Computed values

Q: What does PBE+U give for SrFe2As2O8 [R-3]?
A: The maximum spin magnetic moment on a single atom is 3.780 μB.

Q: What does PBE+U give for rhombohedral CrNi6O8 [R-3m, rhombohedral]?
A: The maximum spin magnetic moment on a single atom is 2.070 μB.

Q: What does PBEsol give for rhombohedral Mn2TeSe [R-3m, rhombohedral]?
A: The maximum spin magnetic moment on a single atom is 3.991 μB.

Q: What does PBE0 give for spinel Cr2ZnS4 [Fd-3m, cubic] (-1.5% strain along the [001] axis, no transverse cell relaxation)?
A: The maximum spin magnetic moment on a single atom is 2.819 μB.

Q: What does PBE+U give for monoclinic V2TiHfO8 [Pm, monoclinic] ((010) biaxial strain, ε = +2.4%)?
A: The maximum spin magnetic moment on a single atom is 0.750 μB.

Task: estimate the r²SCAN result for orthorhombic Ni2CuSr2O5 [Cmmm, orthorhombic].
Answer: maximum spin magnetic moment on a single atom 0.390 μB

Task: estimate the PBE result for trigonal Mn2YbSb2 [P-3m1, trigonal] ((0001) biaxial strain, ε = -1%).
Answer: maximum spin magnetic moment on a single atom 4.159 μB
As measured, unstrained Mn2YbSb2 (P-3m1) has an ordered moment of 3.6 μB (for Mn, give or take 0.1, by neutron diffraction).

Q: What does PBE+U give for orthorhombic Cr2LaLiO6 [Pmc21, orthorhombic]?
A: The maximum spin magnetic moment on a single atom is 2.230 μB.